DFT results

r2SCAN run on LiN [Pnma] finished: heat of formation = -0.36 eV per atom
r2SCAN run on trigonal C4Cl2Hf5 [P-3m1, trigonal] finished: heat of formation = -1.34 eV per atom
r2SCAN+rVV10 run on TlInS2 [C2/c] finished: heat of formation = -0.68 eV per atom
r2SCAN run on orthorhombic CdCsSbTe3 [Cmcm, orthorhombic] finished: heat of formation = -0.62 eV per atom
r2SCAN run on tetragonal B15H2Nd2Sr [I4/mmm, tetragonal] finished: heat of formation = -0.53 eV per atom
PBEsol run on Sc3Ir4Al [P4/mmm] finished: heat of formation = -0.98 eV per atom
r2SCAN run on orthorhombic Cu3S2Tl [Pbcn, orthorhombic] finished: heat of formation = -0.26 eV per atom; vs measured: Cu3S2Tl (C2/m): formation enthalpy -159 kJ/mol (298 K, EMF)
HSE06 run on trigonal CuPb3SbSe5 [P3m1, trigonal] finished: heat of formation = -0.44 eV per atom
r2SCAN+rVV10 run on TlSb [Pm-3m] finished: heat of formation = 0.19 eV per atom
r2SCAN+U run on monoclinic CrHfO6Sb [P21/c, monoclinic] finished: heat of formation = -2.59 eV per atom
r2SCAN+rVV10 run on trigonal AlGaN2 [P3m1, trigonal] finished: heat of formation = -1.19 eV per atom
r2SCAN run on tetragonal Al6CoZn2 [I4/mmm, tetragonal] finished: heat of formation = -0.10 eV per atom
r2SCAN run on monoclinic B5BeV2 [Cm, monoclinic] finished: heat of formation = -0.47 eV per atom
r2SCAN run on cubic antimony phosphide [Fm-3m, cubic] finished: heat of formation = 0.16 eV per atom
r2SCAN+rVV10 run on trigonal CuScTe2 [P-3m1, trigonal], treated as non-magnetic finished: heat of formation = -0.86 eV per atom
PBE0 run on TmBO3 [P-62c] finished: heat of formation = -3.23 eV per atom
r2SCAN run on hexagonal B4ReRu [P-6m2, hexagonal] finished: heat of formation = -0.40 eV per atom
r2SCAN run on orthorhombic Ba2N3V [Cmce, orthorhombic] finished: heat of formation = -1.30 eV per atom
r2SCAN run on trigonal Al2B2GeO12Sr2Ti [P-3, trigonal] finished: heat of formation = -2.97 eV per atom
r2SCAN run on CaYIr3Ga [R3m] finished: heat of formation = -0.75 eV per atom
r2SCAN run on trigonal N4NbTi4 [P3m1, trigonal] finished: heat of formation = -1.70 eV per atom
r2SCAN run on orthorhombic lanthanum monogermanide [Cmcm, orthorhombic] finished: heat of formation = -0.93 eV per atom
r2SCAN run on monoclinic AsBiCs2O6Sr2 [P21, monoclinic] finished: heat of formation = -2.02 eV per atom
r2SCAN run on orthorhombic AlLa3Te6 [Cmc21, orthorhombic] finished: heat of formation = -1.54 eV per atom